DFT results

Ta3W4 (R3); PBE; unit cell dimension a: 12.06 angstrom; lattice parameter c: 2.815 angstrom; volumetric mass density: 17.96 g/cc; nearest-neighbor distance averaged over all atoms: 2.762 angstrom; shortest Ta nearest-neighbour distance: 2.760 angstrom; longest Ta–neighbour distance in the first coordination sphere: 3.277 angstrom
HfC (P63mc), -1% biaxial strain in the (0001) plane; PBE; unit cell dimension a: 3.627 angstrom; lattice parameter c: 11.02 angstrom; volumetric mass density: 10.07 g/cc; nearest-neighbor distance averaged over all atoms: 2.159 angstrom; shortest C nearest-neighbour distance: 2.143 angstrom; longest C–neighbour distance in the first coordination sphere: 2.200 angstrom [experiment: unstrained HfC (NaCl type, Fm-3m): density = 12.6 g/cm³]
GeSbSe (Pnna), +1.5% biaxial strain in the (001) plane; PBE+D3(BJ); unit cell dimension a: 5.459 angstrom; b lattice parameter: 10.95 angstrom; lattice parameter c: 11.67 angstrom; volumetric mass density: 5.207 g/cc; nearest-neighbor distance averaged over all atoms: 2.499 angstrom; shortest Se nearest-neighbour distance: 2.405 angstrom
D03 TaW3; LDA; unit cell dimension a: 6.311 angstrom; volumetric mass density: 19.36 g/cc; nearest-neighbor distance averaged over all atoms: 2.733 angstrom
TiWSi4 (Amm2), -1% uniaxial strain along [100]; PBEsol; unit cell dimension a: 3.834 angstrom; b lattice parameter: 3.362 angstrom; lattice parameter c: 12.80 angstrom; volumetric mass density: 6.924 g/cc; nearest-neighbor distance averaged over all atoms: 2.545 angstrom; shortest Ti nearest-neighbour distance: 2.601 angstrom
ordered Sn1.5Ge1.5N4 (P-6); PBEsol; unit cell dimension a: 8.412 angstrom; lattice parameter c: 3.243 angstrom; volumetric mass density: 5.733 g/cc; nearest-neighbor distance averaged over all atoms: 1.897 angstrom; shortest Ge nearest-neighbour distance: 1.837 angstrom; longest Ge–neighbour distance in the first coordination sphere: 1.892 angstrom
Hf3N2O3 (Cmcm), -2.25% uniaxial strain along [100]; PBEsol; unit cell dimension a: 3.932 angstrom; b lattice parameter: 10.57 angstrom; lattice parameter c: 10.57 angstrom; volumetric mass density: 9.249 g/cc; nearest-neighbor distance averaged over all atoms: 2.071 angstrom; shortest O nearest-neighbour distance: 2.064 angstrom
beta-Sn (I41/amd), -0.8% uniaxial strain along [110]; PBE; unit cell dimension a: 5.918 angstrom; lattice parameter c: 3.233 angstrom; volumetric mass density: 6.964 g/cc; nearest-neighbor distance averaged over all atoms: 3.067 angstrom; shortest Sn nearest-neighbour distance: 3.067 angstrom; longest Sn–neighbour distance in the first coordination sphere: 3.233 angstrom [experiment: unstrained Sn (beta, tetragonal, I41/amd): a = 5.831, c = 3.182 Å; unstrained Sn (body-centred tetragonal, I41/amd): density = 7.28 g/cm³]
Sc2InN3 (C2/m); PBEsol; unit cell dimension a: 10.56 angstrom; b lattice parameter: 3.221 angstrom; lattice parameter c: 9.077 angstrom; volumetric mass density: 5.859 g/cc; nearest-neighbor distance averaged over all atoms: 2.230 angstrom; conventional unit cell angle β: 115.0 deg
cubic perovskite CsSnBr3; r²SCAN; unit cell dimension a: 5.843 angstrom; volumetric mass density: 4.091 g/cc; nearest-neighbor distance averaged over all atoms: 3.163 angstrom [experiment: a = 5.803 Å (cubic perovskite, 300 K, powder XRD)]
HfSeTe (P2/m), +2.4% uniaxial strain along [100]; PBE+D3(BJ); unit cell dimension a: 6.590 angstrom; b lattice parameter: 3.784 angstrom; lattice parameter c: 6.539 angstrom; volumetric mass density: 7.848 g/cc; nearest-neighbor distance averaged over all atoms: 2.736 angstrom; shortest Te nearest-neighbour distance: 2.870 angstrom
IrNiGeSi (Pmc21), +1.2% uniaxial strain along [001]; r²SCAN; unit cell dimension a: 3.377 angstrom; b lattice parameter: 5.981 angstrom; lattice parameter c: 5.474 angstrom; volumetric mass density: 10.56 g/cc; nearest-neighbor distance averaged over all atoms: 2.368 angstrom; shortest Ge nearest-neighbour distance: 2.353 angstrom
BaNiS2 (P4/nmm); PBE; unit cell dimension a: 4.422 angstrom; lattice parameter c: 8.984 angstrom; volumetric mass density: 4.918 g/cc; nearest-neighbor distance averaged over all atoms: 2.527 angstrom; shortest Ni nearest-neighbour distance: 2.311 angstrom; longest Ni–neighbour distance in the first coordination sphere: 2.339 angstrom [experiment: a = 4.44, c = 8.912 Å (300 K, synchrotron powder XRD), density = 4.94 g/cm³ (tetragonal, single crystal, directly measured density)]
Zn3Si2GeN6 (P31m), -0.8% uniaxial strain along [11-20]; PBE; unit cell dimension a: 5.405 angstrom; lattice parameter c: 5.302 angstrom; volumetric mass density: 5.092 g/cc; nearest-neighbor distance averaged over all atoms: 1.810 angstrom; shortest Ge nearest-neighbour distance: 1.783 angstrom; longest Ge–neighbour distance in the first coordination sphere: 1.783 angstrom
CuPt-ordered GaAs0.5Sb0.5, +1.6% biaxial strain in the (11-20) plane; PBEsol; unit cell dimension a: 4.208 angstrom; lattice parameter c: 20.76 angstrom; volumetric mass density: 5.325 g/cc; nearest-neighbor distance averaged over all atoms: 2.521 angstrom; shortest Sb nearest-neighbour distance: 2.604 angstrom; longest Sb–neighbour distance in the first coordination sphere: 2.680 angstrom
LiLaVO4 (P4/nmm); PBE+U; unit cell dimension a: 3.826 angstrom; lattice parameter c: 12.05 angstrom
Ni6Sn4C (P63/mmc); PBE; unit cell dimension a: 5.409 angstrom; lattice parameter c: 12.97 angstrom
BaSeO4 (F-43m), at 5 GPa; PBEsol; unit cell dimension a: 7.365 angstrom; volumetric mass density: 4.661 g/cc; nearest-neighbor distance averaged over all atoms: 1.883 angstrom; shortest Ba nearest-neighbour distance: 3.044 angstrom; longest Ba–neighbour distance in the first coordination sphere: 3.044 angstrom; volume strain εV: -8.336 %
ordered In0.5AlGa0.5O3 (Cm); PBE; unit cell dimension a: 12.63 angstrom; b lattice parameter: 3.111 angstrom; lattice parameter c: 5.890 angstrom; volumetric mass density: 4.912 g/cc; nearest-neighbor distance averaged over all atoms: 1.840 angstrom; conventional unit cell angle β: 102.4 deg
Cu2InScO4 (P-31m), +1.5% uniaxial strain along [0001]; PBE; unit cell dimension a: 5.697 angstrom; lattice parameter c: 11.76 angstrom; volumetric mass density: 5.289 g/cc; nearest-neighbor distance averaged over all atoms: 1.943 angstrom; shortest O nearest-neighbour distance: 1.861 angstrom; longest O–neighbour distance in the first coordination sphere: 1.867 angstrom
HfZrTiTe6 (P3m1), -1.5% biaxial strain in the (0001) plane; PBE+D3(BJ); unit cell dimension a: 3.758 angstrom; lattice parameter c: 19.62 angstrom; volumetric mass density: 7.493 g/cc; nearest-neighbor distance averaged over all atoms: 2.827 angstrom; shortest Hf nearest-neighbour distance: 2.851 angstrom; longest Hf–neighbour distance in the first coordination sphere: 2.852 angstrom
TaRuRhCo (Pmmm), +3% uniaxial strain along [010]; PBEsol; unit cell dimension a: 3.686 angstrom; b lattice parameter: 3.883 angstrom; lattice parameter c: 3.790 angstrom; volumetric mass density: 13.59 g/cc; nearest-neighbor distance averaged over all atoms: 2.643 angstrom; shortest Ta nearest-neighbour distance: 2.643 angstrom
ordered Mg0.5Zn0.5O (C2), +0.75% uniaxial strain along [010]; PBEsol; unit cell dimension a: 4.559 angstrom; b lattice parameter: 13.71 angstrom; lattice parameter c: 4.559 angstrom; volumetric mass density: 4.255 g/cc; nearest-neighbor distance averaged over all atoms: 1.970 angstrom; shortest Mg nearest-neighbour distance: 1.965 angstrom
ordered Mg0.25Cd0.75S (Amm2), -3% uniaxial strain along [001]; PBE; unit cell dimension a: 4.200 angstrom; b lattice parameter: 8.390 angstrom; lattice parameter c: 11.35 angstrom; volumetric mass density: 4.066 g/cc; nearest-neighbor distance averaged over all atoms: 2.511 angstrom; shortest Mg nearest-neighbour distance: 2.474 angstrom